{"formula": "SeTe2", "sg": "No. 5", "case": "(100)-oriented surface, film 14.4 angstroms in thickness", "xc": "r²SCAN", "IP [eV]": 4.78}
{"formula": "As2Fe2Sr", "sg": "No. 139", "case": "(100)-oriented surface, film 4.0 angstroms in thickness", "xc": "r²SCAN", "remark": "doubtful", "IP [eV]": 4.65}
{"formula": "BiNaSe2", "sg": "No. 160", "case": "(11-20)-oriented surface, film 4.9 angstroms in thickness", "xc": "GGA-PBE", "IP [eV]": 5.36}
{"formula": "zinc-blende BN", "case": "(110)-oriented surface, film 7.6 angstroms in thickness", "xc": "GGA-PBEsol", "IP [eV]": 6.63}
{"formula": "Al2AsP", "sg": "No. 160", "case": "(11-20)-oriented surface, film 7.9 angstroms in thickness", "xc": "r²SCAN", "IP [eV]": 5.82}
{"formula": "F2NaTl", "sg": "No. 166", "case": "(11-20)-oriented surface, film 5.2 angstroms in thickness", "xc": "HSE06@PBE", "IP [eV]": 5.82}
{"formula": "Ge2N4Si", "sg": "No. 11", "case": "(010)-oriented surface, film 4.6 angstroms in thickness", "xc": "HSE06@PBE", "IP [eV]": 6.84}
{"formula": "CdP2Sn", "sg": "No. 160", "case": "(11-20)-oriented surface, film 8.5 angstroms in thickness", "xc": "PBEsol+D3(BJ)", "IP [eV]": 5.15}
{"formula": "O3PbSn2", "sg": "No. 11", "case": "two-dimensional crystal, 2-layer slab", "xc": "PBE+D3(BJ)", "IP [eV]": 4.12}
{"formula": "CaMgO4", "sg": "No. 14", "case": "(001)-oriented surface, film 7.7 angstroms in thickness", "xc": "LDA", "IP [eV]": 4.89}
{"formula": "GaLiSe2", "sg": "No. 160", "case": "(11-20)-oriented surface, film 6.1 angstroms in thickness", "xc": "LDA", "IP [eV]": 6.03}
{"formula": "Ga6Se5Te", "case": "neutral gallium monovacancy (VGa) (next to 1 Ga, 2 Se and 1 Te) in a sheet, 36-atom simulation cell", "xc": "GGA-PBEsol", "IP [eV]": 5.45}
{"formula": "Br4TlY", "sg": "No. 65", "case": "(010)-oriented surface, film 15.7 angstroms in thickness", "xc": "GGA-PBEsol", "IP [eV]": 6.42}
{"formula": "O2Ti", "sg": "No. 62", "case": "(001)-oriented surface, film 4.5 angstroms in thickness", "observed": "O2Ti (P42/mnm): ionisation energy = 7.36 eV (single crystal, (001) face, photoelectron spectroscopy)", "xc": "AM05", "IP [eV]": 5.95}
{"formula": "CsCuO", "sg": "No. 63", "case": "(100)-oriented surface, film 11.8 angstroms in thickness", "xc": "GGA-PBEsol", "IP [eV]": 2.29}
{"formula": "Bi2MnTe4", "sg": "No. 166", "case": "two-dimensional crystal, 2-layer slab", "xc": "PBE+D3(BJ)", "IP [eV]": 4.56}
{"formula": "monoclinic InSe", "case": "two-dimensional crystal, 1-layer-thick film", "xc": "HSE06@PBE", "IP [eV]": 5.84}
{"formula": "wurtzite CdTe", "sg": "No. 186", "case": "(10-10)-oriented surface, film 16.2 angstroms in thickness", "observed": "CdTe (phase not stated): ionisation energy = 5.78 eV (photothreshold)", "xc": "GGA-PBEsol", "IP [eV]": 5.32}
{"formula": "Tl2SnCl6", "sg": "Fm-3m", "case": "(111) surface, 5.9 Å film", "xc": "RPBE", "IP [eV]": 7.31}
{"formula": "Al2NP", "sg": "No. 160", "case": "(11-20)-oriented surface, film 5.2 angstroms in thickness", "xc": "PBE+D3", "IP [eV]": 5.19}
{"formula": "antifluorite Mg2Sn", "sg": "No. 225", "case": "(111)-oriented surface, film 3.9 angstroms in thickness", "xc": "revPBE", "IP [eV]": 3.70}
{"formula": "MoSe4W", "sg": "No. 8", "case": "two-dimensional crystal, 2-layer slab", "xc": "r2SCAN+D3(BJ)", "remark": "doubtful", "IP [eV]": 5.27}
{"formula": "zinc-blende AlAs", "case": "(110)-oriented surface, film 4.1 angstroms in thickness", "observed": "AlAs (F-43m): ionisation energy = 6 eV", "xc": "r2SCAN+rVV10", "IP [eV]": 5.92}
{"formula": "F4Pb", "sg": "No. 139", "case": "two-dimensional crystal, 1-layer-thick film", "xc": "r2SCAN+rVV10", "IP [eV]": 11.09}
{"formula": "B4 OZn", "case": "(11-20)-oriented surface, film 6.6 angstroms in thickness", "observed": "OZn (P63mc): ionisation energy = 7.92 eV", "xc": "LDA", "IP [eV]": 6.54}
{"formula": "GeSb2Se2Te2", "sg": "R3m", "case": "sheet, 2 layers", "xc": "LAK", "remark": "doubtful", "IP [eV]": 5.62}
{"formula": "BiSbTe3", "sg": "No. 160", "case": "two-dimensional crystal, 3-layer slab", "xc": "optB86b-vdW", "remark": "doubtful", "IP [eV]": 4.85}
{"formula": "Lu2N3Y", "sg": "No. 71", "case": "(010)-oriented surface, film 7.2 angstroms in thickness", "xc": "GGA-PBEsol", "IP [eV]": 2.94}
{"formula": "argutite (GeO2)", "case": "(001)-oriented surface, film 7.3 angstroms in thickness", "xc": "r²SCAN", "IP [eV]": 7.32}
{"formula": "Al2As3Ga", "sg": "No. 44", "case": "(010)-oriented surface, film 6.0 angstroms in thickness", "xc": "GGA-PBE", "IP [eV]": 5.14}
{"formula": "CN4Si2", "sg": "No. 41", "case": "(100)-oriented surface, film 11.1 angstroms in thickness", "xc": "PBE+D3", "IP [eV]": 6.75}
{"formula": "CdHgSe2", "case": "(11-20) slab, roughly 9 Å in thickness, outermost Se sites occupied by S", "xc": "GGA-PBEsol", "IP [eV]": 5.77}